- Rb5I4Br (space group I4/m, tetragonal): HSE06 hybrid DFT computed energy band gap 4.95 eV
- La2Cu2Ga (space group P4/mbm, tetragonal): r2SCAN meta-GGA computed energy band gap 0.00 eV
- RbGeI3 (space group Pnma, orthorhombic): r²SCAN+rVV10 formation enthalpy -0.89 eV/atom
- CuMnBr4 (space group P2/m, monoclinic): r²SCAN+U+rVV10 D_calc 4.77 g/cm³, E_hull (compound itself excluded from the hull) 55 meV/atom, DOS at E_F 0.33 per eV per atom
- rock-salt SnTe (space group Fm-3m, cubic): r²SCAN+rVV10 D_calc 6.45 g/cm³, E_hull (compound itself excluded from the hull) -55 meV/atom, E_coh 3.27 eV/atom; vs observed: density = 6.445 g/cm³ (β, cubic), cohesive energy = 568 kJ/mol (heats of formation)
- Sr2CaMoO6 (space group R3, rhombohedral): r2SCAN meta-GGA net spin moment 0.00 μB/atom
- Hg2GeSe4 (space group I-4): GW (G0W0@r²SCAN) computed energy band gap 1.35 eV; vs observed: band gap = 1.17 eV (low-temperature tetragonal)
- SiNH (space group Pmn21, orthorhombic): r2SCAN meta-GGA net spin moment 0.00 μB/atom
- ScCo (space group Pm-3m): r2SCAN meta-GGA shear modulus 66 GPa, Young's modulus 163 GPa
- beta-AgGaO2: r²SCAN+rVV10 shear modulus 15 GPa, Young's modulus 43 GPa
- TaNiB2 (space group Pnma, orthorhombic): GGA-PBE computed energy band gap 0.00 eV
- Fe2F5 (space group P-1, triclinic): r²SCAN+U net spin moment 0.14 μB/atom
- Ba3HfRe2O9 (space group Cmmm, orthorhombic): r2SCAN meta-GGA average volume per atom 13.6 Å^3/atom
- BaYFeO4 (space group Pnma, orthorhombic): r²SCAN+U (remark: the magnetic order is undecided) net spin moment 0.00 μB/atom
- SrLu2O4 (space group Fd-3m): r2SCAN meta-GGA net spin moment 0.00 μB/atom
- Rb2Tl2Al3F13 (space group C2/m, monoclinic): r²SCAN+rVV10 D_calc 5.07 g/cm³, E_hull (compound itself excluded from the hull) 30 meV/atom, E_coh 4.83 eV/atom
- FeOCl-type TiNBr: r²SCAN+D3 formation enthalpy -1.61 eV/atom
- orthorhombic perovskite BaZrS3: r2SCAN meta-GGA computed minimum direct energy gap 1.08 eV; vs observed: band gap = 1.78 eV (powder, diffuse reflectance)
- TaAuAl (space group P4122, tetragonal): r2SCAN meta-GGA net spin moment 0.00 μB/atom
- Na2PtCl6 (space group Fm-3m, cubic): HSE06 under pressure (with r²SCAN+rVV10's cells and pressures) derivative of the HSE06 energy gap with respect to ln V 2.07 eV, volume deformation potential a_V of the smallest direct HSE06 gap 2.07 eV
- Sc4N2S3 (space group C2/c, monoclinic): DD-r²SCANH computed energy band gap 2.45 eV
- RbAuCl4 (space group C2/c, monoclinic): r²SCAN+rVV10 average volume per atom 28.1 Å^3/atom; vs observed: volume = 29.33 Å³/atom (diffraction)
- MnCuP (space group Fddd, orthorhombic): r²SCAN+rVV10 formation enthalpy -0.37 eV/atom
- Ni3Pd3BAs2 (space group P-62m, hexagonal): r2SCAN meta-GGA bulk modulus B_0 180 GPa